crystal	space group	method	remark	result	observed
cubic cobalt (Co)	No. 225	GGA-PBE	-	elastic constant C12 175.8 GPa; elastic constant C44 145.8 GPa; largest spin moment on one atom 1.639 μB; Poisson's ratio (Hill average) 0.296; longitudinal speed of sound in a polycrystal 6.237 km/s; transverse speed of sound in a polycrystal 3.357 km/s	C12 = 160 GPa (298 K), C44 = 92 GPa (298 K), Poisson's ratio = 0.337 (β (fcc), 298 K); Co (P63/mmc): transverse speed of sound = 3.049 km/s (298 K); Co (cubic close-packed (fcc), nanocrystalline, Fm-3m): ordered moment = 1.8 μB (film, 21.6 nm, for Co, 300 K, SQUID magnetometry); Co (hcp, P63/mmc): longitudinal speed of sound = 5730 m/s (293 K)
nickel (Ni)	-	optB86b-vdW	-	elastic constant C12 170.0 GPa; elastic constant C44 135.1 GPa; largest spin moment on one atom 0.589 μB	C12 = 154.9 GPa (fcc, 298 K), C44 = 125 GPa (cubic, single crystal, 298 K), ordered moment = 0.62 μB (for Ni, neutron scattering)
fcc Fe	Fm-3m	GGA-PBE	not the ground state	elastic constant C12 151.6 GPa; elastic constant C44 185.1 GPa; largest spin moment on one atom 1.066 μB; Poisson's ratio (Hill average) 0.230; longitudinal speed of sound in a polycrystal 6.804 km/s; transverse speed of sound in a polycrystal 4.028 km/s	C12 = 122 GPa (fcc, 1428 K), C44 = 77 GPa (fcc, 1428 K), ordered moment = 0.7 μB (γ, for Fe, neutron diffraction); Fe (Im-3m): Poisson's ratio = 0.293 (293 K), longitudinal speed of sound = 5920 m/s (acoustic wave velocities), transverse speed of sound = 3224 m/s (293 K)